First-principles data

Task: estimate the r²SCAN+rVV10 result for a (101) slab of Ba4Ga in I4/m (t_film = 11.6 Å).
Answer: calculated band gap 0.00 eV

Q: What does rev-vdW-DF2 give for SnS in Cmc21?
A: The volume per atom is 24.5 Å^3/atom.
When SnS (Pnma) is measured, the volume is 24.54 Å³/atom (diffraction).

Task: estimate the DFT-LDA result for a sheet of NbTe2 in P63/mmc (3 layers).
Answer: average DOS within approximately ±0.2 eV of the Fermi level 0.697 states/eV per atom

Q: What does HSE06 hybrid DFT give for a neutral C vacancy in Si7C2Ge5 in C2 (56-atom cell)?
A: The calculated widest band gap in the vicinity of the Fermi level is 0.428 eV and the calculated gap between the highest occupied and lowest unoccupied levels is 0.428 eV.

Task: estimate the HISS+SOC result for SnZn3S4 in P-43m.
Answer: volume per atom 22.7 Å^3/atom

Q: What does HISS give for the (110) surface of AuIn8 in I4/mmm (13.9 Å film)?
A: The calculated band gap is 0.00 eV.

Q: What does r2SCAN meta-GGA give for a (10-10) slab of α-UO3 in P-3m1 (t_film = 9.8 Å)?
A: The ionisation energy is 7.63 eV.

Q: What does DFT (PBEsol) give for W_Al in Nb2AlC MAX phase in P63/mmc (site fraction 1/8) (remark: doubtful)?
A: The energy of substitution is 2.23 eV.

Q: What does DFT-LDA give for a (100) slab of CoCuAl in P21/m (t_film = 15.4 Å) (remark: doubtful: it includes the strain energy of another functional's geometry)?
A: The surface energy per unit area is 2.28 J m-2.

Q: What does r²SCAN+D3(BJ) give for a two-dimensional (2D) nanosheet of alpha-ZrNCl in Pmmn (1L)?
A: The mean distance to the closest neighbouring atom is 2.298 Å, the out-of-plane distance between the outermost atoms is 5.655 Å, the a is 3.533 Å and the b lattice parameter is 4.115 Å.

Task: estimate the r2SCAN meta-GGA result for FePt3Ni8 in P2/m.
Answer: a 5.139 Å, b lattice parameter 3.629 Å and cell length c 8.130 Å

Task: estimate the DFT (PBEsol) result for neutral V_Pd (site 3 of 3) in MnPd5 in Amm2 (36-atom supercell).
Answer: average outward movement of the atoms coordinating the defect site -0.039 Å and largest displacement of a host atom 0.052 Å

Task: estimate the PET-MAD-S 1.6 (machine-learned potential) result for the (11-20) surface of Y3ScC2Se2 in P3m1 (3.7 Å film).
Answer: surface energy per unit area 1.01 J m-2

Task: estimate the SevenNet-0 (machine-learned potential) result for Pd5Ni in C2/m.
Answer: G_H 48.79 GPa, E_VRH 134.3 GPa, Poisson's ratio (Voigt–Reuss–Hill average) 0.376, polycrystalline P-wave velocity 4.715 km s⁻¹, isotropic aggregate V_S 2.100 km s⁻¹ and Debye temperature from elastic wave velocities 287.5 K

Q: What does DFT (PBEsol) give for neutral v_V in V2Al3 in C2/m (V-rich environment, 30 atoms per supercell)?
A: The formation energy E_f is 1.98 eV.

Task: estimate the HSE06 hybrid DFT result for a (100) slab of FeRhCo2 in I-4m2 (t_film = 3.6 Å).
Answer: calculated band gap 0.00 eV

Q: What does PBEsol+DMFT give for Ni3InC in R-3m?
A: The largest lasting magnetic moment of any d shell in the paramagnetic regime is 0.039 μ_B and the largest instantaneous d-shell moment m_inst is 1.022 μ_B.

Q: What does DFT (PBEsol) give for Cd_Au (9-fold site) in SrAu4Zn6 in P-6m2 (x_Cd = 8.33%)?
A: The average DOS within approximately ±0.4 eV of the Fermi level is 0.366 states/eV per atom.

Q: What does optB86b-vdW give for a (100)-cut slab of Rh2Ge (thickness ≈ 11 Å, Co substituted for the outermost Rh)?
A: The net magnetization is 0.17 μB per atom.

Q: What does DFT (PBEsol) give for a (10-10) slab of Ca2MgRh3 in P63/mmc (t_film = 14.2 Å)?
A: The surface energy per unit area is 1.34 J m-2.

Task: estimate the PET-MAD-S 1.6+D3(BJ) (machine-learned potential) result for MgHg4Se5 in I-4m2.
Answer: bulk elastic modulus 48 GPa

Task: estimate the DFT (PBEsol) result for ScHfZr2Ti4 in Amm2.
Answer: volume per atom 19.5 Å^3/atom

Task: estimate the r2SCAN meta-GGA result for the (10-11) surface of V2Mo3 in R-3m (7.2 Å film).
Answer: average DOS within approximately ±0.2 eV of the Fermi level 1.043 states/eV per atom

Q: What does r2SCAN meta-GGA give for a (010)-cut slab of CaY2Te3 (thickness ≈ 9 Å, Pb substituted for the outermost Ca)?
A: The average DOS within approximately ±0.2 eV of the Fermi level is 0.643 states/eV per atom.